Calculated properties

We ran DFT (PBEsol) on a neutral cadmium antisite on the copper site in Cu2CdTiS4 [No. 121] (32 atoms per supercell) and found that its mean radial shift ⟨Δr⟩ of the defect's first neighbours (negative if inward) is 0.209 Å and its greatest distance moved by any host atom is 0.218 Å.
We ran r2SCAN meta-GGA on an ultrathin sheet of WSSe [No. 164] (3 monolayers) (remark: doubtful) and found that its electron affinity is 4.32 eV.
When a neutral Ti vacancy in NaTiSi2O6 [C2/c] (40-atom cell, from the pure elements) is calculated with SevenNet-0 (machine-learned potential), the defect formation energy is 3.36 eV.
We ran DFT (PBE) on the TaNbP2(010) surface [No. 44] (6.6-Å-thick slab) and found that its computed band gap Eg is 0.00 eV.
We ran rev-vdW-DF2 on a neutral hafnium-site vacancy (site 3 of 3) in Hf3TiC2N2 [No. 160] (32 atoms per supercell) and found that its density of states N(E) averaged over approximately EF ± 0.4 eV is 0.177 states/eV per atom.
When V2HfTa2C5 [No. 44] is calculated with MACE-MPA-0 (machine-learned potential), the lowest zone-center optical phonon frequency (negative if imaginary) is 101.8 cm-1.
We ran DFT-LDA on a neutral sulfur antisite on the molybdenum site (next to 6 S) in Mo2S3Se [No. 156] (24 atoms per supercell) (remark: doubtful) and found that its net spin magnetisation per cell is 0.374 Bohr magnetons and its largest on-site spin moment is 0.077 Bohr magnetons.
We ran DFT (PBEsol) on the (11-20) surface of NiAs-type NiTe [P63/mmc] (6.0 Å film) and found that its mean NN distance is 2.504 Å, its height difference between the highest and lowest nuclei in the film is 4.035 Å and its shortest interatomic contact is 2.477 Å.
We ran DFT (PBEsol) on the AlVC2(11-20) surface [No. 186] (6.6-Å-thick slab) and found that its electron affinity is 4.11 eV.
When an ultrathin sheet of MgCl2 (magnesium chloride) [No. 51] (2 monolayers) is calculated with TPSS, the hole effective mass mh* harmonically averaged over directions is 1.098 m_e.
When an ultrathin sheet of BiSb3Se2Te4 [No. 8] (2 monolayers) is calculated with PBE+D3(BJ), the mean NN distance is 2.979 Å, the thickness d from the bottommost to the topmost atom is 17.00 Å and the average interlayer spacing is 9.876 Å.
When InGaAsBi [No. 160] is calculated with PET-OMat-S+D3(BJ) (machine-learned potential), the incompressibility is 46 GPa.
When the LaNiSi2(001) surface [No. 63] (8.2-Å-thick slab) is calculated with r2SCAN meta-GGA, the mean NN distance is 2.517 Å, the height difference between the highest and lowest nuclei in the film is 6.350 Å and the shortest interatomic contact is 2.256 Å.
We ran DFT (PBE) on iodine at the tellurium position (next to 1 Bi and 2 Sb) in a sheet of Bi2Sb2SeTe5 (dopant: I, 10%) (remark: doubtful) and found that its electron work function is 4.25 eV.
We ran HSE06 hybrid DFT on ThTe3 (thorium tritelluride) [No. 11] and found that its computed minimum direct band gap is 1.208 eV.
We ran DFT (PBEsol) on lanthanum at the barium position in trigonal barium disilicide [No. 164] (1 in every 9 substituted) and found that its ΔE_sub is -0.23 eV.
We ran SevenNet-l3i5 (machine-learned potential) on the (110) surface of IrCuAl2 [Cmme] (4.3 Å film) and found that its surface energy is 1.37 J m⁻².
Experimentally, Bi2Te3 (rhombohedral tetradymite, R-3m) has a band gap of 0.14 eV (film, 10 layers, 300 K, ARPES). We ran r²SCAN+D3(BJ) on an ultrathin sheet of Bi2Te3 (bismuth telluride) [No. 166] (1 ML) and found that its computed band gap Eg is 1.36 eV.
We ran DFT (PBE) on TaSiC2 [No. 186] and found that its length of lattice vector a is 3.227 Å, its lattice parameter c is 11.07 Å, its density is 7.756 g cm⁻³, its mean NN distance is 1.971 Å and its shortest interatomic contact is 1.931 Å.
When a neutral phosphorus antisite on the antimony site in B2PSb [No. 156] (36 atoms per supercell) is calculated with HSE06@PBE, the computed largest energy gap near the Fermi level is 1.093 eV and the computed E_LUMO − E_HOMO is 1.093 eV.
We ran DFT (PBEsol) on CaZn2P2 [No. 12] (remark: doubtful) and found that its direction-averaged optical dielectric constant is 11.35 and its isotropically averaged refractive index n(λ → ∞) is 3.368.
When Hf2ZrS5Se [No. 156] is calculated with PBE+D3(BJ), the length of lattice vector a is 3.630 Å and the lattice parameter c is 17.39 Å.
When a neutral selenium-site vacancy in pyrite-type osmium diselenide (supercell size: 24 atoms, chemical potential limit: Os-rich) is calculated with rev-vdW-DF2 (remark: doubtful: it includes the strain energy of another functional's geometry), the defect formation energy is 4.21 eV.
When CdS (cadmium sulfide) [No. 160] ((111) biaxial strain, ε∥ = -0.75%) is calculated with DFT (PBEsol), the length of lattice vector a is 4.094 Å and the lattice parameter c is 10.14 Å.
When undoped Ge2Sb2Te5 (hexagonal, P-3m1) is measured, the optical gap is 0.5 eV. We ran rVV10 on hafnium at the antimony position in trigonal GST (1 in every 8 substituted) and found that its computed largest energy gap near the Fermi level is 0.614 eV and its computed E_LUMO − E_HOMO is 0.000 eV.
We ran DFT (PBEsol) on phosphorus at the carbon position in 2H-silicon carbide ((0001)-oriented, in-plane biaxial strain of -0.75%, 1 of 18 sites doped) and found that its length of lattice vector a is 3.052 Å, its lattice parameter c is 5.137 Å, its average distance from the dopant site to its 4 nearest neighbors is 2.150 Å and its ΔV/V (per-atom volumes) is 1.627 %.
We ran DFT-LDA on a neutral He interstitial in Sc4Ir7Si6 [Im-3m] (34-atom cell, from the pure elements) (remark: doubtful: it includes the strain energy of another functional's geometry) and found that its defect formation energy is 2.11 eV.
We ran DFT-LDA on the Ca3GaAl2Sb(100) surface [No. 44] (6.5-Å-thick slab) and found that its density of states N(E) averaged over approximately EF ± 0.2 eV is 0.444 states/eV per atom.
We ran DFT (PBE) on the Ir2Co3(001) surface [No. 71] (6.5-Å-thick slab) and found that its electron work function is 4.93 eV.
When Li2Pd2PtSN8 [No. 12] is calculated with r2SCAN meta-GGA, the computed band gap Eg is 0.00 eV.
When silicon at the aluminum position in AlTaO4 (aluminum tantalate) [No. 65] (1 in every 4 substituted) is calculated with DFT (PBE), the net spin magnetisation per cell is 1 Bohr magnetons and the largest on-site spin moment is 0.469 Bohr magnetons.
We ran DFT (PBEsol) on the Cd4SSe3(010) surface [No. 8] (8.5-Å-thick slab) and found that its surface energy is 0.31 J m⁻².